Computed values

formula & symmetry & system & method & remark & result & experimental value \\
\hline
blue gold (In₂Au) & - & uniaxial [110] strain of +0.75% & SOGGA11 & - & volume 24.1 Å³ per atom & unstrained In2Au (Fm-3m): volume = 22.91 Å³/atom (diffraction) \\
tetragonal SnPt₂AlSr & I4̄m2, no. 119 & - & optB88-vdW & - & energy of formation -0.89 eV per atom & - \\
RbBrF2 & P63/mmc & - & HSE & - & volume 28.0 Å³ per atom & - \\
LaBiO2Se & P21/m & +3% uniaxial strain along [001] & r²SCAN & without LO-TO splitting & top optical phonon 422 cm⁻¹ & - \\